Calculated properties

Ta2Nb5Co6 [R-3m] | DFT-r2SCAN | average volume per atom: 14 Å3/atom
TaRhIr2 [P4/mmm] | DFT-r2SCAN | average volume per atom: 15 Å3/atom
NbAl5 [P6_322] | DFT-r2SCAN | average volume per atom: 16 Å3/atom
InHfTe2 [R3m] | r²SCAN+rVV10 | average volume per atom: 29 Å3/atom
CsLiSO4 [Pnma] | DFT-r2SCAN | average volume per atom: 16 Å3/atom; vs measured: volume = 16.25 Å³/atom (diffraction)
KAgPuTe3 [Cmcm] | r²SCAN+rVV10 | average volume per atom: 32 Å3/atom
RbZn4As2P [P4/mmm] | DFT-r2SCAN | average volume per atom: 22 Å3/atom
Pa6NpN12 [R-3] | DFT-r2SCAN | average volume per atom: 14 Å3/atom
Y3Cu4Ga2 [C2/m] | DFT-r2SCAN | average volume per atom: 19 Å3/atom
CaCu2As2 [P4/nmm] | DFT-r2SCAN | average volume per atom: 18 Å3/atom
TaNbO5 [P2_1/c] | DFT-r2SCAN | average volume per atom: 18 Å3/atom
VNi9Cu2 [P4/mmm] | DFT-r2SCAN | average volume per atom: 11 Å3/atom
La5As4Se [C2/m] | r²SCAN+rVV10 | average volume per atom: 29 Å3/atom
Rb4AuBrCl2 [I4/mmm] | r²SCAN+rVV10 | average volume per atom: 38 Å3/atom
CaMn3Ge2 [P63/mmc] | DFT-r2SCAN | average volume per atom: 19 Å3/atom
Zr2NbAg [P4/mmm] | DFT-r2SCAN | average volume per atom: 20 Å3/atom
Ba4MgU3O12 [C2/m] | r²SCAN+U | average volume per atom: 16 Å3/atom
Zr2AuGa3 [Fmmm] | DFT-r2SCAN | average volume per atom: 18 Å3/atom
C20H28Na2O26Zn [C2/m] | r²SCAN+rVV10 | average volume per atom: 9 Å3/atom
NaTlNpBr6 [P-31c] | r²SCAN+U | average volume per atom: 37 Å3/atom
Ho3Ga2 [I4/mcm] | DFT-r2SCAN | average volume per atom: 24 Å3/atom
Fr2KPuBr6 [Fm-3m] | r²SCAN+rVV10 | average volume per atom: 41 Å3/atom
K2Cd2IrO6 [C2/m] | DFT-r2SCAN | average volume per atom: 16 Å3/atom
CrNiAl12 [Amm2] | DFT-r2SCAN | average volume per atom: 15 Å3/atom
MgCoAl5 [P4/mmm] | DFT-r2SCAN | average volume per atom: 16 Å3/atom
Cs3AgCa2Cl9 [P-3m1] | r²SCAN+rVV10 | average volume per atom: 30 Å3/atom
Sr2Pd2Zn3 [C2/m] | DFT-r2SCAN | average volume per atom: 22 Å3/atom
BaCu8Mg2V6O26 [Pm] | r²SCAN+U | average volume per atom: 12 Å3/atom
Th5Sn4 [P63/mcm] | DFT-r2SCAN | average volume per atom: 30 Å3/atom; vs measured: volume = 28.83 Å³/atom (diffraction)
Na3UNp2S6 [C2/m] | DFT-r2SCAN | average volume per atom: 24 Å3/atom
YCoGa2 [Pnma] | DFT-r2SCAN | average volume per atom: 17 Å3/atom
RbBaRhH6 [F-43m] | DFT-r2SCAN | average volume per atom: 15 Å3/atom